ordered SnS1.5Se0.5 (space group Cm, #8), +1.5% (100) biaxial strain, out-of-plane dimension fixed | HSE06@PBE | calculated Eg (direct) 1.851 eV
MnMoGe2 (space group P21, #4) | DFT-PBE | density of states within about 0.2 eV of the Fermi energy 0.579 states/eV per atom | spin polarisation near the Fermi level 1.53 % | maximum atom-resolved spin moment 2.632 μ_B
Sc2InGaO6 (space group R3), +2.4% uniaxial strain along [11-20] | DFT-PBEsol | electron band mass 0.38 m_0
NiAs-type CrSb (space group P63/mmc), spins alternating (0001) planes | DFT-PBE | density of states within about 0.4 eV of the Fermi energy 0.404 states/eV per atom | maximum atom-resolved spin moment 2.594 μ_B | energy referenced to the state obtained from a ferromagnetic (FM) initial guess -111.5 meV per Cr atom; vs expt.: CrSb (hexagonal, P63/mmc): ordered moment 2.7 μB (for Cr, neutron diffraction)
ordered Cd0.25Hg0.75Te (space group P-4m2, #115), shear strain of +1.5% between the [100] and [001] directions | PET-OMat-S (machine-learned potential) | lowest zone-center optical phonon frequency (negative if imaginary) 25.18 1/cm
zircon-type ZrSiO4, (001) in-plane biaxial strain of +0.75% | DFT-PBEsol | cell length a 6.668 Å | c-axis length 5.958 Å | D_calc 4.596 g cm⁻³ | mean NN distance 1.721 Å | minimum first-shell distance around O 1.635 Å | distance from O to its farthest first-shell neighbor 1.635 Å; vs expt.: unstrained ZrSiO4 (zircon, I41/amd): a = 6.604, c = 6.006 Å (natural, annealed 1 h at 1100 C in borate flux, X-ray powder diffraction), density 4.7 g/cm³ (mineral)
AgCuAl (space group P3m1, #156), P = 3 GPa | DFT-PBEsol | density of states within about 0.2 eV of the Fermi energy 0.301 states/eV per atom | average Fermi velocity 9.160 10⁵ m/s
ordered Ge0.75Sn0.25 (space group R3m, #160) | DFT-PBEsol | density of states within about 0.2 eV of the Fermi energy 0.084 states/eV per atom
RuNiSi4 (space group P4/mmm, #123) | DFT-PBEsol | density of states within about 0.2 eV of the Fermi energy 0.354 states/eV per atom | GH 48.74 GPa | Hill-averaged Young's modulus 133.4 GPa | C11 223.1 GPa | C12 120.6 GPa | C13 155.2 GPa
Pd3Cu3Sn2 (space group R-3m, #166) | SevenNet-l3i5 (machine-learned potential) (remark: without LO-TO splitting) | highest-frequency Γ mode without LO–TO splitting 204 1/cm
SnGeRhVTe6, sheet, +4.8% biaxial strain in its plane | DFT-HSE06 (remark: doubtful) | ionization potential (IP) 5.74 eV
WC (space group P63mc, #186) | DFT-PBEsol | E_f 0.47 eV per atom; vs expt.: WC (P-6m2): formation enthalpy -37.7 kJ/mol (298 K)
ordered Sn0.5Si0.5O2 (space group P2, #3), +3% axial strain along [100] at fixed cross-section | DFT-r2SCAN | electron band mass 0.49 m_0
Ni3Sn4 (space group C2/m, #12), (100) in-plane biaxial strain of -3% | DFT-PBE | calculated bandgap energy 0.00 eV; vs expt.: unstrained Ni3Sn4 (C2/m): band gap 0 eV (metallic, no gap)
Hf2Zr3O10 (space group R-3m), +1.5% biaxial strain in the (11-20) plane | DFT-PBE | hole effective mass mh* harmonically averaged over directions 0.719 m_0 | E_strained − E_unstrained 5.640 meV per atom | mean in-plane stress (negative in compression) 5.635 GPa
AlB3P4 (space group P-43m, #215), [111] axis strained uniaxially by +1% | B3PW91 | calculated Eg (direct) 2.208 eV
Ni3Al2 (space group P4/mmm, #123), (001) in-plane biaxial strain of +0.75% | PET-OMat-S (machine-learned potential) | average volume per atom 11.8 Å^3/atom
orthorhombic PtSi (space group Pnma) | DFT-r2SCAN | E_f -0.69 eV per atom; vs expt.: formation enthalpy -120 kJ/mol (298.15 K)
TaCrN2 (space group Pmm2, #25) | PET-OMat-S (machine-learned potential) (remark: without LO-TO splitting) | highest-frequency Γ mode without LO–TO splitting 651 1/cm
1T-TiTe2 (space group P-3m1), +3% biaxial strain in the (0001) plane | PBE+D3(BJ) | out-of-plane strain ε⊥ for the (0001) orientation -1.911 %
GaAl2N3 (space group Cm, #8), (001) in-plane biaxial strain of +0.5% | DFT-PBE | average volume per atom 11.1 Å^3/atom
Ge5S2SeTe2 (space group I4mm) | MACE-MPA-0 (machine-learned potential) | E_f -0.14 eV per atom
Nb4Cr4CN3 (space group Amm2, #38), shear strain of +2.25% between the [100] and [010] directions | DFT-PBEsol | mean NN distance 2.039 Å | minimum first-shell distance around Nb 2.114 Å | distance from Nb to its farthest first-shell neighbor 2.281 Å
TiWAgCu (space group P4mm, #99) | DFT-PBEsol | cell length a 3.200 Å | c-axis length 5.843 Å | D_calc 11.19 g cm⁻³ | mean NN distance 2.657 Å